Task: estimate the DFT (PBE) result for VCr2AlO6 in R3 (remark: not the ground state).
Answer: volume 9.7 A^3/atom

Q: What does DFT (PBEsol) give for Sn2S3Se in Ima2 (+2% biaxial strain in the (001) plane)?
A: The lattice parameter along the a axis is 7.626 Å, the b-axis lattice constant is 10.66 Å, the lattice parameter c is 7.286 Å, the crystal density is 4.626 g/cm^3, the average distance from each atom to its closest neighbor is 2.602 Å and the d_min(Sn–first shell) is 2.570 Å.

Q: What does PW91 give for MoSn3S8 in R-3m?
A: The formation enthalpy is -0.44 eV per atom.

Task: estimate the rev-vdW-DF2 result for tetragonal Ge3 La1 Rh1 in I4mm (keeping the LaRhSi3 lattice).
Answer: calculated VBM–CBM gap 0.00 eV
As measured, unstrained Ge3 La1 Rh1 (I4mm) has a band gap of 0 eV (a metal, no gap).

Task: estimate the DFT (PBEsol) result for orthorhombic Ba2 O6 Pb1 Ti1 in Pmm2 (-3.6% [100] uniaxial strain).
Answer: electron band mass 0.29 mₑ

Task: estimate the PET-MAD-S 1.6 (machine-learned potential) result for Pt6GeSi2 in P31m (at 8 GPa).
Answer: volume 14.4 A^3/atom

Task: estimate the LAK result for rhombohedral Ag1 Au1 Cl2 in R-3m (remark: doubtful: it includes the strain energy of another functional's geometry).
Answer: formation enthalpy -0.42 eV per atom

Q: What does DFT (r2SCAN) give for tetragonal C1 N3 Nb2 Zr2 in I4/mmm (at a pressure of 10 GPa)?
A: The volume is 11.2 A^3/atom.

Q: What does DFT (PBEsol) give for an ultrathin sheet of Mo1 O3 (-1.2% equibiaxial in-plane strain)?
A: The E_strain is 3.611 meV/atom and the average in-plane stress (tensile positive) is -2.267 N/m.

Task: estimate the HSE06@PBE result for orthorhombic ordered Sn0.5Ge0.5Se in Pmn21 ((010) biaxial strain, ε = +1.2%).
Answer: calculated Eg^dir 1.331 eV

Task: estimate the PBE+D3(BJ) result for hexagonal Ga1 Na1 S2 in P-6m2 (keeping the InGaS2 lattice).
Answer: average distance from each atom to its closest neighbor 2.467 Å and average distance from the Na site to its 4 nearest neighbors 2.726 Å

Q: What does DFT (PBEsol) give for monoclinic ordered Zr0.25Ti0.75O2 in Cm ((010) biaxial strain, ε = +3%)?
A: The electron band mass is 0.81 mₑ.

Task: estimate the HSE06+D3(BJ) result for rhombohedral Ag1 Na3 O2 in R-3m.
Answer: calculated Eg^dir 2.898 eV

Task: estimate the DFT (PBE) result for orthorhombic Al1 In1 N4 Sc2 in Pmmm ((001) biaxial strain, ε = +1.5%).
Answer: volume 11.4 A^3/atom

Task: estimate the hybrid DFT (HSE06) result for Ge3Si in P3m1.
Answer: calculated VBM–CBM gap 0.56 eV

Task: estimate the DFT (PBE) result for rhombohedral Sb in R-3m (-2% [11-20] uniaxial strain).
Answer: E_strain 2.167 meV/atom and axial stress under uniaxial loading (tensile positive) -1.121 GPa